Simulation summary

hexagonal Ni3In (space group P63/mmc, no. 194) (+3% biaxial strain in the (0001) plane) was studied in DFT (PBEsol), where its electronic density of states near the Fermi level (within about 0.2 eV) equals 1.088 states/eV per atom, its degree of spin polarisation around EF equals -32.53 %, its largest local spin magnetic moment μ_spin equals 0.164 μ_B, its total energy per atom referenced to zero strain equals 17.93 meV/atom and its half-trace of the in-plane stress tensor (compression negative) equals 7.339 GPa.
Within WC, Hf2GeSi2 (space group P4/mbm) is found to have an electronic density of states near the Fermi level (within about 0.2 eV) of 0.682 states/eV per atom.
Within TM, D022 NbPd3 (space group I4/mmm, no. 139) (+2.4% biaxial strain in the (001) plane) is found to have an electronic density of states near the Fermi level (within about 0.2 eV) of 0.495 states/eV per atom, a mean Fermi speed of 4.327 10⁵ m/s, a total energy per atom referenced to zero strain of 15.12 meV/atom and a half-trace of the in-plane stress tensor (compression negative) of 6.472 GPa.
Within WC, PtZn8 (space group I4/mmm) (on the lattice of PtPd8) is found to have an electronic density of states near the Fermi level (within about 0.2 eV) of 0.298 states/eV per atom.
Within MGGAC, orthorhombic ordered Hf0.5Ti0.5NiSi (space group Amm2, no. 38) (+3% biaxial strain in the (001) plane) (remark: doubtful: the average over energy may be far from the value at the Fermi level itself, and can even change the other way) is found to have an electronic density of states near the Fermi level (within about 0.2 eV) of 0.559 states/eV per atom.
Within v2-sregTM, YLuSb (space group P4/nmm) is found to have an electronic density of states near the Fermi level (within about 0.2 eV) of 0.746 states/eV per atom.
Within DFT-LDA, tetragonal MgRuCo2C (space group P4/mmm, no. 123) (+3% biaxial strain in the (001) plane, other dimensions held) is found to have an electronic density of states near the Fermi level (within about 0.2 eV) of 1.079 states/eV per atom, a degree of spin polarisation around EF of -50.52 %, a largest local spin magnetic moment μ_spin of 0.809 μ_B, a MAE per atom (> 0 for easy axis) of -0.058 meV/atom, a K_MCA (> 0 for an easy axis) of -0.809 MJ/m³ and an orbital moment m_orb of the most strongly magnetic element of 0.023 μ_B.
orthorhombic Mn2Co3NiAu2N (space group Fmm2, no. 42) (-2.25% biaxial strain in the (001) plane, other dimensions held) was studied in HSE06 hybrid DFT, where its electronic density of states near the Fermi level (within about 0.2 eV) equals 0.321 states/eV per atom, its degree of spin polarisation around EF equals -41.46 % and its largest local spin magnetic moment μ_spin equals 3.583 μ_B.
Within optB86b-vdW, cubic Pt7Co (space group Fm-3m, no. 225) is found to have an electronic density of states near the Fermi level (within about 0.2 eV) of 1.574 states/eV per atom, a degree of spin polarisation around EF of -27.72 % and a largest local spin magnetic moment μ_spin of 2.068 μ_B.
NbAg2 (space group P6/mmm) (+2.25% shear strain between [0001] and [1-100]) was studied in SCAN, where its electronic density of states near the Fermi level (within about 0.2 eV) equals 0.274 states/eV per atom and its mean Fermi speed equals 5.379 10⁵ m/s.
Within r2SCAN meta-GGA, tetragonal Ti2MnIn (space group P4/mmm, no. 123) (at 2 GPa) is found to have an electronic density of states near the Fermi level (within about 0.2 eV) of 0.402 states/eV per atom and a mean Fermi speed of 2.601 10⁵ m/s.
hexagonal Ta2WN3 (space group P-6, no. 174) was studied in TPSS, where its electronic density of states near the Fermi level (within about 0.2 eV) equals 0.387 states/eV per atom.
Within r2SCAN+rVV10, cubic Ni3AgIn4 (space group Im-3m, no. 229) (+2.25% shear strain between [001] and [110]) is found to have an electronic density of states near the Fermi level (within about 0.2 eV) of 0.358 states/eV per atom, a total energy per atom referenced to zero strain of 1.256 meV/atom and a σ_shear of 1.212 GPa.
Cu5CoPd3Pt (space group Pmm2) was studied in HSE06 hybrid DFT, where its electronic density of states near the Fermi level (within about 0.2 eV) equals 0.291 states/eV per atom, its degree of spin polarisation around EF equals -10.43 % and its largest local spin magnetic moment μ_spin equals 2.377 μ_B.
monoclinic BaTaO2 (space group C2/m, no. 12) was studied in vdW-DF-C09, where its electronic density of states near the Fermi level (within about 0.2 eV) equals 0.719 states/eV per atom and its mean Fermi speed equals 3.433 10⁵ m/s.
tetragonal ordered ScTe0.5S0.5 (space group P4/mmm, no. 123) (on the lattice of Sc2TeSe) was studied in r2SCAN-L, where its electronic density of states near the Fermi level (within about 0.2 eV) equals 0.785 states/eV per atom and its mean Fermi speed equals 4.901 10⁵ m/s.
Within DFT (PBEsol), orthorhombic Hf2VC2N (space group Imm2, no. 44) (on the lattice of Hf2NbC2N) is found to have an electronic density of states near the Fermi level (within about 0.2 eV) of 0.426 states/eV per atom.
Within r2SCAN+rVV10, trigonal Ge3Si2C (space group P3m1, no. 156) is found to have an electronic density of states near the Fermi level (within about 0.2 eV) of 0.097 states/eV per atom.
monoclinic SnAu2SbBi2 (space group Cm, no. 8) was studied in optPBE-vdW, where its electronic density of states near the Fermi level (within about 0.2 eV) equals 0.329 states/eV per atom.
Within OFR2, 4H hexagonal Ag (-2% uniaxial strain along [11-20]) is found to have an electronic density of states near the Fermi level (within about 0.2 eV) of 0.269 states/eV per atom, a mean Fermi speed of 13.85 10⁵ m/s, a total energy per atom referenced to zero strain of 2.209 meV/atom and a uniaxial tensile stress (negative in compression) of -2.611 GPa.
monoclinic ordered Zr2In0.5Ga0.5 (space group C2/m, no. 12) was studied in r2SCAN meta-GGA (remark: doubtful: the average over energy may be far from the value at the Fermi level itself, and can even change the other way), where its electronic density of states near the Fermi level (within about 0.2 eV) equals 0.634 states/eV per atom.
Au5Cu4Bi (space group P3m1) was studied in HSE06 hybrid DFT, where its electronic density of states near the Fermi level (within about 0.2 eV) equals 0.281 states/eV per atom.
trigonal CsMoSeO6 (space group P312, no. 149) (on the lattice of CsMoTeO6) was studied in SCAN, where its electronic density of states near the Fermi level (within about 0.2 eV) equals 0.169 states/eV per atom.
tetragonal TaPd (space group P4/nmm, no. 129) was studied in OFR2, where its electronic density of states near the Fermi level (within about 0.2 eV) equals 0.538 states/eV per atom and its mean Fermi speed equals 4.539 10⁵ m/s.
monoclinic Re2GaC (space group C2/m, no. 12) was studied in r2SCAN meta-GGA, where its electronic density of states near the Fermi level (within about 0.2 eV) equals 0.519 states/eV per atom and its E − E(P63/mmc) equals -25.27 meV/atom.
hexagonal HfGe (space group P63/mmc, no. 194) was studied in optB88-vdW, where its electronic density of states near the Fermi level (within about 0.2 eV) equals 0.349 states/eV per atom and its mean Fermi speed equals 4.907 10⁵ m/s.
Within LAK, tetragonal LaAgGa2Al (space group I-4m2, no. 119) is found to have an electronic density of states near the Fermi level (within about 0.2 eV) of 0.252 states/eV per atom.
Within PBEsol+SOC, monoclinic ordered PtCoGe0.5Si1.5 (space group Pm, no. 6) is found to have an electronic density of states near the Fermi level (within about 0.2 eV) of 0.246 states/eV per atom.
Within r2SCAN meta-GGA, trigonal CV2 (space group P-3m1, no. 164) is found to have an electronic density of states near the Fermi level (within about 0.2 eV) of 0.418 states/eV per atom and a mean Fermi speed of 2.375 10⁵ m/s.
Within vdW-DF2, tetragonal SmTeF (space group P4/nmm, no. 129) is found to have an electronic density of states near the Fermi level (within about 0.2 eV) of 2.179 states/eV per atom, a degree of spin polarisation around EF of 78.34 % and a largest local spin magnetic moment μ_spin of 5.271 μ_B.
CrBiO3 (space group Pm-3m) was studied in r2SCAN meta-GGA (remark: not the ground state), where its electronic density of states near the Fermi level (within about 0.2 eV) equals 0.065 states/eV per atom, its degree of spin polarisation around EF equals 83.37 % and its largest local spin magnetic moment μ_spin equals 2.445 μ_B. In experiments on CrBiO3 (monoclinic distorted perovskite, C2/c), the ordered moment is 2.55 μB (powder, for Cr, neutron diffraction).
RuO2 (space group P42/mnm) (+1.5% shear strain between [110] and [001]) was studied in DFT-LDA, where its electronic density of states near the Fermi level (within about 0.2 eV) equals 0.573 states/eV per atom, its total energy per atom referenced to zero strain equals 0.828 meV/atom and its σ_shear equals 1.761 GPa.